{"formula": "Pb3Zr5O", "sg": "P63/mcm", "case": "neutral Pb on the Zr site (Pb_{Zr}) (17-fold site), 36-atom host supercell, chemical potentials taken from the elemental phases", "xc": "SevenNet-0 (machine-learned potential)", "E_f [eV]": 1.86}
{"formula": "β-InSe", "case": "Rh dopant on a Se site (Rh_{Se}), 1 in every 16 substituted", "xc": "rVV10", "remark": "doubtful", "substitutional energy [eV]": 2.54}
{"formula": "SnNbTa(100) surface", "sg": "I4mm", "case": "film thickness 8.8 Å", "xc": "HISS+SOC", "N(E) within ~0.2 eV of EF [states/eV per atom]": 0.501}
{"formula": "Ru2CaCP", "sg": "Cmcm", "xc": "PET-OMat-S (machine-learned potential)", "remark": "without LO-TO splitting", "highest phonon wavenumber at q = 0 (without LO–TO splitting) [cm⁻¹]": 875}
{"formula": "Pt3NiCaO8", "sg": "R-3m", "xc": "hybrid DFT (HSE06)", "calculated largest energy gap near the Fermi level [eV]": 3.651, "calculated E_gap (HOMO-LUMO) [eV]": 3.651, "largest on-site spin moment [μ_B]": 1.764}
{"formula": "MgSc4Al5", "sg": "P4/mmm", "case": "(101) surface, 12.5 Å film", "xc": "DFT (r2SCAN)", "work function Φ [eV]": 3.66}
{"formula": "Ag2SbBS4", "sg": "Pmn21", "case": "neutral B-on-S antisite (site 1 of 3), 32-atom cell", "xc": "hybrid DFT (HSE06)", "calculated E_gap (HOMO-LUMO) [eV]": 0.646, "total magnetization of the cell [μ_B]": 1, "largest on-site spin moment [μ_B]": 0.158}
{"formula": "Ru2ZrGe2", "sg": "I4/mmm", "xc": "hybrid DFT (HSE06)", "single-crystal elastic constant C33 [GPa]": 307.9, "single-crystal elastic constant C44 [GPa]": 56.42, "Poisson's ratio (Voigt–Reuss–Hill average)": 0.333, "longitudinal sound speed in the polycrystalline material [km s⁻¹]": 5.665, "transverse acoustic velocity vT in polycrystalline form [km s⁻¹]": 2.838, "Debye temperature from elastic constants [K]": 372.8}
{"formula": "Bi2SnY4", "sg": "I-42d", "case": "Pb dopant on a Sn site (Pb_{Sn}), 1 in every 4 substituted", "xc": "hybrid DFT (HSE06)", "substitutional energy [eV]": 0.37}
{"formula": "Sc2InLa5O12", "sg": "P1", "xc": "SevenNet-l3i5 (machine-learned potential)", "E_f [eV atom⁻¹]": -3.21}
{"formula": "LaRhNiSnAs", "sg": "P4/nmm", "xc": "r2SCAN+rVV10", "atomic volume [A^3/atom]": 19.1}
{"formula": "Au4MnHf", "sg": "P4/mmm", "case": "Sc dopant on a Hf site (Sc_{Hf}), 1 in every 4 substituted", "xc": "PET-OMat-S (machine-learned potential)", "substitutional energy [eV]": -0.68}
{"formula": "Hg2Cd3STe4(010) surface", "sg": "P1", "case": "film thickness 6.7 Å", "xc": "vdW-DF2", "remark": "doubtful: it includes the strain energy of another functional's geometry", "surface energy γ [J m⁻²]": 0.24}
{"formula": "OsKOCl4", "sg": "C2/m", "case": "free-standing 2D crystal, 2L", "xc": "r2SCAN+D3(BJ)", "work function Φ [eV]": 6.97}
{"formula": "LiBS2", "sg": "I-42d", "xc": "DFT-PBEsol", "CBM effective mass [m_e]": 0.41}
{"formula": "Ga6Fe6Mn", "sg": "Immm", "case": "neutral Fe monovacancy (V_{Fe}) (site 2 of 2), periodic cell with 26 atoms", "xc": "HSEsol", "N(E) within ~0.4 eV of EF [states/eV per atom]": 0.292, "spin polarisation of the electronic states near the Fermi level [%]": -38.02, "total magnetization of the cell [μ_B]": 35.14, "largest on-site spin moment [μ_B]": 4.145}
{"formula": "Zr2AuAl2", "sg": "P4/mbm", "case": "(100) surface, 9.8 Å film", "xc": "WC", "remark": "doubtful: it includes the strain energy of another functional's geometry", "surface energy γ [J m⁻²]": 2.05}
{"formula": "ilmenite TiNiO3", "sg": "R-3", "case": "Mo dopant on a Ti site (Mo_{Ti}), 1 in every 8 substituted", "xc": "AM05", "remark": "not the ground state; doubtful: it includes the strain energy of another functional's geometry", "substitutional energy [eV]": 3.56}
{"formula": "ZnSc3O", "sg": "P63/m", "case": "neutral O monovacancy (V_{O}), periodic cell with 30 atoms", "xc": "hybrid DFT (HSE06)", "N(E) within ~0.4 eV of EF [states/eV per atom]": 0.722}
{"formula": "Cu2SiTe3", "sg": "Fdd2", "case": "(010) surface, 12.5 Å film", "xc": "PET-OMat-S+D3(BJ) (machine-learned potential)", "surface energy γ [J m⁻²]": 0.55}
{"formula": "ordered TiIn0.8Ga0.2(101) surface", "sg": "P4/mmm", "case": "film thickness 11.6 Å", "xc": "DFT-PBEsol", "surface energy γ [J m⁻²]": 1.73}
{"formula": "InNb6S8", "sg": "P3", "case": "neutral S on the Nb site (S_{Nb}) (site 1 of 2), periodic cell with 30 atoms", "xc": "DFT (r2SCAN)", "N(E) within ~0.4 eV of EF [states/eV per atom]": 0.307}
{"formula": "SnInScF6", "sg": "P3", "xc": "vdW-DF-C09", "E_f [eV atom⁻¹]": -3.03}
{"formula": "BiSeI(010) surface", "sg": "Pnma", "case": "film thickness 4.2 Å", "xc": "DFT (LDA)", "electron affinity [eV]": 4.29, "measured": "BiSeI (Pnma): electron affinity 4.1 eV (film, UPS ionisation energy minus the measured optical gap)"}